Computed values

MoSe₄Ta, atomically thin sheet, in the unit cell of HfTaSe₄ / PBEsol / work function: 5.03 eV
La₄Se₃ (R3̄m) / PET-OMat-S (machine-learned potential) / shear modulus (Hill average): 20.73 GPa / Young's modulus (Hill average): 54.44 GPa / elastic constant C11: 77.71 GPa / elastic constant C12: 23.10 GPa / elastic constant C13: 41.20 GPa / elastic constant C33: 72.26 GPa
silicon carbide (P3m1) / LDA / density of states within about 0.2 eV of the Fermi level: 0.307 states/eV per atom
Al₃As₂P (I4̄m2) / r²SCAN / formation energy: -0.67 eV/atom
CaMnSSe (Cm), uniaxially strained by +1.6% along [100] / AM05 / largest spin moment on one atom: 4.247 μB
LiPrTl₂ (R3̄m) / PBE / largest spin moment on one atom: 2.176 μB
PbFCl-type lanthanum oxyiodide / PBE0@PBE / theoretical smallest direct gap: 6.157 eV [experiment: optical gap 4.82 eV (powder, diffuse reflectance edge)]
MoO₈V₃ (C2/m), -0.75% biaxial strain parallel to (001) / SevenNet-l3i5 (machine-learned potential) / volume: 10.8 Å³/atom
In5Sn (R32) / TPSS (remark: doubtful: it includes the strain energy of another functional's geometry) / formation energy: 0.00 eV/atom
Al₂GaN₃ (I4̄m2) / PBEsol / bulk modulus: 198 GPa
La2O3 (P-3m1), +1.2% biaxial strain in the (10-10) plane / LDA / theoretical smallest direct gap: 3.807 eV [experiment: La2O3 (C-form, Ia-3): optical gap 5.6 eV (film, onset of strong absorption, UV absorption edge)]
GaAlO3 (R3m), -1% biaxial strain in the (0001) plane / MACE-MPA-0 (machine-learned potential) / energy relative to the unstrained cell: 3.017 meV/atom / mean in-plane stress, positive in tension: -4.953 GPa
MoReS₃Se, atomically thin sheet / LDA / density of states within about 0.2 eV of the Fermi level: 0.463 states/eV per atom
PdTe2 (P-3m1), -2% biaxial strain in the (0001) plane / PBE / volume: 25.5 Å³/atom [experiment: unstrained PdTe2 (P-3m1): volume 23.90 Å³/atom (113 K, diffraction)]
Ba2Ge (Pnma), +1% uniaxial strain along [100] / PBE / volume: 40.0 Å³/atom [experiment: unstrained Ba2Ge (Pnma): volume 38.42 Å³/atom (diffraction)]
ReW₃ (Immm), uniaxially strained by +3% along [001] / r²SCAN (remark: without LO-TO splitting) / highest zone-center phonon: 191 cm-1